| formula | symmetry | case | experiment | theory | remark | net spin moment [μB per atom] |
|---|---|---|---|---|---|---|
| tetragonal Mn$_3$CuAs$_2$ | P4mm, No. 99 | uniaxial strain ε = +1.2% along [110] | - | LDA | - | 1.17 |
| Li2FeCuO4 | I-4m2 | -1.5% uniaxial strain along [001], other dimensions held | - | PBEsol | - | 0.46 |
| CoPtAsI | P3m1 | - | - | PBEsol | - | 0.00 |
| tetragonal FeMn$_2$CSi | P4/mmm, No. 123 | - | - | LDA | - | 0.37 |
| Fe2Co3Pt3 | P-4m2 | - | - | PBEsol | - | 1.52 |
| β-cobalt | - | - | saturation moment per atom = 1.7 μB (close-packed cubic) | PBEsol | - | 1.58 |
| cubic CoMgCr$_4$O$_8$ | F$\bar{4}$3m, No. 216 | - | - | mBJ | not the ground state | 1.07 |
| rhombohedral NdAuAl$_4$Ge$_2$ | R$\bar{3}$m, No. 166 | under biaxial strain of +2% in the (10$\bar{1}$0) plane, other dimensions fixed | unstrained NdAuAl4Ge2 (R-3m): saturation moment per atom = 0.1762 μB (single crystal, in a saturating field, along c, 1.8 K, magnetisation at 7 T) | PBE | - | 0.44 |
| tetragonal GdRuNiSi$_2$ | I$\bar{4}$m2, No. 119 | - | - | LDA (VWN) | - | 1.41 |
| orthorhombic FePtPdNi | Pmmm, No. 47 | - | - | LDA (VWN) | - | 1.15 |
| orthorhombic CoMoSi$_4$ | Cmmm, No. 65 | - | - | WC | - | 0.14 |
| monoclinic Li$_4$VReO$_6$ | C2/c, No. 15 | - | - | PBE+U | - | 0.33 |
| Heusler Co$_2$FeGa | - | - | saturation moment per atom = 1.3 μB (low temperature compared to Tc, SQUID magnetometry) | PBEsol | - | 1.25 |
| MgSc2FeSn3 | Pnma | - | - | PBE | - | 0.00 |
| orthorhombic Li$_2$CoGaF$_7$ | Imma, No. 74 | - | - | PBE+U | - | 0.27 |
| monoclinic CdNi$_3$O$_4$ | C2/m, No. 12 | - | - | PBEsol | - | 0.00 |
| cubic CuTi | Pm$\bar{3}$m, No. 221 | with the lattice vectors of CuZr | - | RPBE | doubtful | 0.50 |
| tetragonal TiNbO$_4$ | I$\bar{4}$m2, No. 119 | - | - | r2SCAN | - | 0.11 |
| Sr2RuSnO6 | P4/mmm | P = 5 GPa | - | r2SCAN | - | 0.20 |
| Pb4Mn2O7 | Cmce | - | - | r2SCAN | - | 0.62 |
| cubic Ni$_2$AuPb | Fm$\bar{3}$m, No. 225 | with the lattice vectors of Ni$_2$AuSn | - | revPBE | - | 0.00 |
| TiVS2Se2 | P3m1 | - | - | LDA | - | 0.10 |
| LaCeNiO4 | I4mm | - | - | PBE | doubtful | 0.00 |
| tetragonal FePt$_2$Ni | P4/mmm, No. 123 | uniaxial strain ε = +2% along [001] | - | MS2 | - | 1.24 |
| FeS | F-43m | - | - | PW91 | - | 0.26 |
| hexagonal ScFe$_6$Sn$_6$ | P6/mmm, No. 191 | - | - | LDA | - | 0.93 |
| tetragonal MoFeGa$_2$Ge$_2$ | P$\bar{4}$m2, No. 115 | uniaxial strain ε = +1.6% along [100] | - | LDA | - | 0.32 |
| VNCl | Cmmm | at 2 GPa | - | HSE06 | - | 0.19 |
| cubic Fe$_{21}$In$_2$B$_6$ | Fm$\bar{3}$m, No. 225 | - | - | PBE | - | 1.49 |
| TiBr3 | - | sheet | - | PBEsol | - | 0.25 |
| orthorhombic MnFePtNi | Pmm2, No. 25 | ε$_{biax}$ = +3% in the (010) plane | - | PBE | doubtful | 0.00 |
| Fe2CoMn | R3m | - | - | BLYP | doubtful | 0.91 |